First-principles data

TaTiCN (R3m, no. 160), (11-20) surface, film thickness 6.1 Å / PBEsol / average nearest-neighbour interatomic distance 2.050 Å / slab thickness d between the centres of the outermost atoms 4.673 Å / closest atom–atom distance 1.987 Å
A-La<sub>2</sub>O<sub>3</sub> / PBE / computed band gap 3.86 eV; vs experimental value: band gap 6.0 eV (approximate)
Ta3Se2S2 (Cm) / PBE (remark: doubtful: the cell and its end members may not have kept one structure) / E<sub>mix</sub> (ref. Ta<sub>3</sub>S<sub>4</sub> and Ta<sub>3</sub>Se<sub>4</sub>, both C2/m) 12.43 meV per atom
AlPSe<sub>4</sub> (C2, no. 5), neutral Se-on-P antisite defect, 36-atom simulation cell / HSE06@PBE / computed largest energy gap near the Fermi level 1.147 eV / computed E<sub>LUMO</sub> − E<sub>HOMO</sub> 0.678 eV / net spin magnetization integrated over the cell 0.997 μB / largest single-site spin moment (m<sub>max</sub>) 0.093 μB
PbCaS<sub>2</sub> (R-3m, no. 166), (11-20) surface, film thickness 4.1 Å / HSE06@PBE / computed band gap 3.38 eV
3R-CaSi<sub>2</sub> / PBEsol / formation energy per atom -0.41 eV atom⁻¹; vs experimental value: CaSi2 (C12, R-3m): formation enthalpy -151 kJ/mol, or -0.522 eV/atom (298 K)
Mg3ZnO4 (R-3m), F substituting for O (next to 3 Mg and 3 Zn), 1 in 16 / mBJ (remark: doubtful) / net spin magnetization integrated over the cell 0.125 μB / largest single-site spin moment (m<sub>max</sub>) 0.013 μB
Y3GaO6 (R3) / PBEsol / polycrystalline shear wave velocity 3.320 km/s / Debye temperature (elastic) 471.6 K
ScOs2 (P63/mmc) / r2SCAN / mass per unit volume 14.23 g/cm^3 / average nearest-neighbour interatomic distance 2.693 Å / a-axis length 5.166 Å / c lattice constant 8.590 Å / average bond length from Sc to its 16 closest atoms 3.077 Å; vs experimental value: a = 5.188, c = 8.505 Å (MgZn2 type (C14))
Mo4S6SeTe (P3m1), P substituting for S (site 5 of 6), 1 in 18 / PET-OMat-S+D3(BJ) (machine-learned potential) / substitution energy E<sub>sub</sub> 1.51 eV
VZrHfSe<sub>6</sub> (P3m1, no. 156), nanosheet, 1-layer-thick film / PBE+D3(BJ) / average nearest-neighbour interatomic distance 2.678 Å / thickness t measured between outermost atomic centres 10.91 Å / a-axis length 4.129 Å
BN (P-6m2), sheet, 3 layers / HSE06@PBE / computed E<sub>g</sub> (direct) 5.934 eV; vs experimental value: BN (hexagonal (h-BN), P63/mmc): smallest direct gap 6.45 eV (film, doped, 300 K, photocurrent excitation spectroscopy)
tetragonal WSi2 (I4/mmm), (001) surface, 3.9 Å film / PBE / electronic DOS in a window of about ±0.2 eV centered on the Fermi energy 1.094 states/eV per atom
ilmenite-type MgGeO<sub>3</sub>, (11-20) surface, film thickness 7.4 Å / PBEsol / electron affinity 4.40 eV
ordered Al<sub>0.75</sub>Ga<sub>0.25</sub>As (Pm-3m, no. 221) / PBEsol / electronic DOS in a window of about ±0.4 eV centered on the Fermi energy 0.405 states/eV per atom
CuAuCs<sub>6</sub>O<sub>2</sub> (P-6m2, no. 187), neutral O-site vacancy, 30-atom simulation cell, with respect to the elemental phases / PBEsol / formation enthalpy 3.47 eV